Calculated properties

SnCSi22 (P1) by r2SCAN (remark: doubtful) -> conduction-band effective mass 0.29 m₀
orthorhombic SrSnO3 (Pnma), (100) surface, 8.7 Å film by PBE -> surface formation energy 1.09 J m⁻²
Ge₄SSe₂Te (Pm), neutral antisite S on the Se sublattice (site 1 of 2), relative to the pure elements, supercell of 32 atoms by PET-MAD-S 1.6 (machine-learned potential) (remark: doubtful: it includes the strain energy of another functional's geometry) -> formation enthalpy -0.08 eV
1T-PtSe₂ (P-3m1) by r2SCAN+D3(BJ) (remark: doubtful: the average over energy may be far from the value at the Fermi level itself, and can even change the other way) -> average DOS within approximately ±0.4 eV of the Fermi level 0.215 states/eV per atom
zinc-blende BP (F-43m), (110) surface, 6.4 Å film by PBE -> ionisation energy 5.77 eV
HfReSi (P31m), neutral missing Si atom (9-fold site), 27-atom supercell by vdW-DF-cx -> average DOS within approximately ±0.4 eV of the Fermi level 0.448 states/eV per atom
SbSeBr (Pnma), neutral antisite Br on the Se sublattice, 24-atom supercell by PBE+D3 -> calculated largest energy gap near the Fermi level 1.226 eV, calculated energy gap between occupied and unoccupied states 0.000 eV; vs measured: undoped SbSeBr (SbSI type, Pnma): band gap = 1.84 eV
Ge2SSe (Pmn21), neutral Se-on-S antisite, under +2.4% of biaxial strain in the (010) plane (on the ordered crystal's own axes), 32-atom cell by rev-vdW-DF2 -> calculated largest energy gap near the Fermi level 1.094 eV, calculated energy gap between occupied and unoccupied states 1.094 eV; vs measured: undoped Ge2SSe (alloy, Pnma): band gap = 1.38 eV (polarised absorption and photoreflectance)
Zr₅Ge₃ (P6₃/mcm), Ge-site Ga, doped with 16.7% gallium by LDA -> average DOS within approximately ±0.4 eV of the Fermi level 0.516 states/eV per atom
SnSe₂, freestanding sheet by PBE -> calculated E_gap 0.78 eV
GaAl2As2Sb (Cm), (010) surface, 8.4 Å film by HSE06 -> conduction band minimum below the vacuum level 3.82 eV
B₂S₂Te (I4₁md), S-site Sb, 1 of 12 replaced by PBE (remark: doubtful) -> substitution energy 1.90 eV